TiRe (Pm-3m): theory against experiment

### Lattice constant a
| source | value | notes |
|---|---|---|
| PBEsol | 3.082 Å | calculated |
| r2SCAN | 3.105 Å | calculated |
| experiment | 3.118 Å | diffraction |
| experiment | 3.104 Å | diffraction |

### Volume
| source | value | notes |
|---|---|---|
| PBE | 15.15 Å³/atom | calculated |
| PET-OMAD-S (machine-learned potential) | 14.65 Å³/atom | calculated |
| r2SCAN | 14.95 Å³/atom | calculated |
| AM05 | 14.63 Å³/atom | calculated |
| r2SCAN+SOC | 14.98 Å³/atom | calculated |
| LDA | 14.3 Å³/atom | calculated |
| SevenNet-0 (machine-learned potential) | 15.17 Å³/atom | calculated |
| vdW-DF3-opt2 | 14.88 Å³/atom | calculated |
| PBEsol | 14.66 Å³/atom | calculated |
| experiment | 14.95 Å³/atom | diffraction |